1. Ti8CN3 (space group P2/m, no. 10), uniaxial [010] strain of +1.5%: GFN1-xTB (tight binding) (remark: doubtful: it relaxed to a cell whose proportions differ from the given one's by over 8%) total energy per atom referenced to zero strain 1.964 meV per atom, uniaxial stress σ (positive in tension) 3.253 GPa
2. BAs (space group P63/mmc), +1% biaxial strain in the (0001) plane: r²SCAN+rVV10 (remark: without LO-TO splitting) top zone-centre optical mode 806 cm-1; vs lab value: unstrained BAs (zinc blende, F-43m): highest zone-centre phonon 698 cm⁻¹ (single crystal, 294 K, Raman spectroscopy)
3. Al3B5N4P4 (space group Cm, no. 8), uniaxial [100] strain of -4.5%: LAK average DOS within approximately ±0.4 eV of the Fermi level 0.121 states/eV per atom
4. GeSi5C6 (space group P3m1, no. 156), -4.5% (0001) biaxial strain, out-of-plane dimension fixed: PBEsol total energy per atom referenced to zero strain 88.56 meV per atom, average in-plane stress (σ_xx + σ_yy)/2 (tensile > 0) -32.39 GPa